First-principles data

When CaS (Fm-3m) is measured, a = 5.695 Å (powder, 298 K) and the density is 2.58 g/cm³ (oldhamite, cubic). According to GGA-PBE, rock-salt CaS in Fm-3m has a lattice constant a of 5.707 Å, a density ρ of 2.577 g cm⁻³, an average nearest-neighbor distance of 2.854 Å and a shortest Ca nearest-neighbor distance of 2.854 Å.

At the rev-vdW-DF2 level, NbTiSSe3 in P3m1 (at 3 GPa) shows a lattice constant a of 3.413 Å, a c lattice constant of 11.66 Å, a density ρ of 5.781 g cm⁻³, an average nearest-neighbor distance of 2.520 Å and a mean bond length between the Nb site and its 6 nearest neighbours of 2.593 Å.

According to GGA-PBEsol, a free-standing 2D crystal of GaTe has a lattice constant a of 4.051 Å, an average nearest-neighbor distance of 2.551 Å, a vertical distance between the top and bottom atoms of 4.990 Å, a minimum distance from Te to its nearest neighbors of 2.664 Å and a d_max from Te to its first coordination shell of 2.664 Å.

According to rev-vdW-DF2, GeSb2S4 in R3m (-2.4% biaxial strain in the (0001) plane) has a lattice constant a of 3.772 Å, a c lattice constant of 38.78 Å, a density ρ of 4.634 g cm⁻³, an average nearest-neighbor distance of 2.641 Å, a minimum distance from S to its nearest neighbors of 2.499 Å and a d_max from S to its first coordination shell of 2.894 Å.

According to DFT-LDA, CuIn2GeO6 in P-6m2 has a lattice constant a of 3.396 Å, a c lattice constant of 11.39 Å, a density ρ of 6.741 g cm⁻³ and an average nearest-neighbor distance of 1.932 Å.

At the rVV10 level, Cu2Bi2PNCl2 in R3m (at 1.5 GPa) shows a lattice constant a of 3.511 Å, a c lattice constant of 45.44 Å, a density ρ of 6.786 g cm⁻³ and an average nearest-neighbor distance of 2.397 Å.

In experiments on GeO2 (P42/mnm), a = 4.396, c = 2.863 Å (tetragonal) and the density is 6.26 g/cm³ (rutile, X-ray). According to GGA-PBE, argutite (GeO2) has a lattice constant a of 4.486 Å, a c lattice constant of 2.908 Å, a density ρ of 5.937 g cm⁻³ and an average nearest-neighbor distance of 1.901 Å.

According to GGA-PBEsol, ZrHfO4 in P21/c (-0.75% uniaxial strain along [001]) has a lattice constant a of 5.805 Å, a b of 4.865 Å, a c lattice constant of 5.772 Å, a density ρ of 7.347 g cm⁻³, an average nearest-neighbor distance of 2.085 Å and a minimum distance from Hf to its nearest neighbors of 2.082 Å.